Sr5Sb3O12 [P-1, #2], [010] axis strained uniaxially by +0.8%
functional: GGA-PBE
lattice constant a: 5.877 Å
lattice constant b: 6.035 Å
lattice constant c: 8.379 Å
density: 5.562 g/cm³
mean distance to the nearest neighbour: 2.150 Å
shortest distance from Sr to its first shell of neighbours: 2.385 Å

CsLaZr2O6 [Amm2, #38], [010] axis strained uniaxially by -3%
functional: GGA-PBE
mean electron mass: 0.75 m_e

TiSi3O8 [P-4m2, #115], [001] axis strained uniaxially by +2%
functional: r²SCAN
energy relative to the unstrained cell: 1.687 meV/atom
uniaxial stress, positive in tension: 1.495 GPa

cubic sodium selenoantimonate [I-43m, #217], (001) plane strained biaxially by +2.4%
functional: PBE+D3(BJ)
energy relative to the unstrained cell: 3.514 meV/atom
mean in-plane stress, positive in tension: 0.981 GPa

FeNbS4 [P-6m2, #187], without spin polarization
functional: PBE+D3(BJ)
volume: 16.9 Å³/atom

Sc2InGa2N5 [R-3m, #166]
functional: PET-OMat-S (machine-learned potential)
bulk modulus: 186 GPa

WMoS4, nanosheet
functional: HSE
ionization energy: 6.24 eV

ScCdInC2 [P-4m2, #115]
functional: PET-OMAD-S (machine-learned potential)
volume: 16.9 Å³/atom

HfZrO4 [P-4m2], +4.5% biaxial strain in the (001) plane, other dimensions held
functional: PET-OMat-S+D3(BJ) (machine-learned potential)
energy relative to the unstrained cell: 75.93 meV/atom
mean in-plane stress, positive in tension: 21.86 GPa

Ag6InSn [Pmm2, #25], (100) plane strained biaxially by +1%
functional: CHGNet 0.3.0 (machine-learned potential)
volume: 20.2 Å³/atom

D03-ordered triiron aluminide, 2.5 GPa
functional: r²SCAN
mean Fermi velocity: 3.026 10⁵ m/s
largest spin moment on one atom: 2.554 μB
measured: Fe3Al (D03, Fm-3m) at ambient pressure: ordered moment = 2.14 μB (for Fe, the other Fe site, not Fe1)

MoP [P-6m2], -0.8% biaxial strain in the (0001) plane
functional: GGA-PBE
theoretical band gap: 0.00 eV
measured: unstrained MoP (P-6m2): band gap = 0 eV (a metal, no gap)

TaWS4 [P-3m1, #164]
functional: LDA
density of states within about 0.4 eV of the Fermi level: 0.306 states/eV per atom

LaPdInGa [Cmmm, #65]
functional: GGA-PBEsol
energy of formation: -0.70 eV/atom

Rb5Cl4I [P4/mmm, #123]
functional: GW (G₀W₀@PBEsol)
theoretical smallest direct gap: 6.202 eV

CsKF2 [R-3m, #166]
functional: PW91
remark: doubtful
hole mass (harmonic mean over directions): 3.799 m_e

NaLaTa2O6 [P4/mmm, #123], +2% (110) biaxial strain, out-of-plane dimension fixed
functional: GGA-PBE
density of states within about 0.2 eV of the Fermi level: 0.276 states/eV per atom

Sr2HfTiO6 [P4mm, #99], (001) plane strained biaxially by +3%
functional: GGA-PBEsol
strain normal to the (001) plane: -1.855 %

LuMnCo [Imma, #74], in the ScMnCo lattice
functional: GGA-PBEsol
mean distance to the nearest neighbour: 2.478 Å
mean distance from the Lu site to its 16 nearest neighbours: 2.861 Å

CoFe [R-3m, #166]
functional: GGA-PBE
net moment: 2.04 μB/atom
measured: CoFe (Pm-3m): saturation moment per atom = 2.4 μB (nearly complete atomic order)

MgFeNi2B2 [C222]
functional: GGA-PBE
net moment: 0.08 μB/atom

Mg4As2Te [P-6m2, #187], in the Mg4As2Se lattice
functional: HSE06+D3(BJ)-ATM
theoretical band gap: 1.56 eV

GdPtHgMg [F-43m, #216], in the GdPtHgCd lattice
functional: PBEsol+U
net moment: 1.82 μB/atom

Mg2PI [P3m1, #156]
functional: LDA
hole mass (harmonic mean over directions): 0.438 m_e
shear modulus (Hill average): 8.76 GPa
Young's modulus (Hill average): 23.91 GPa
elastic constant C11: 65.23 GPa
elastic constant C12: 36.62 GPa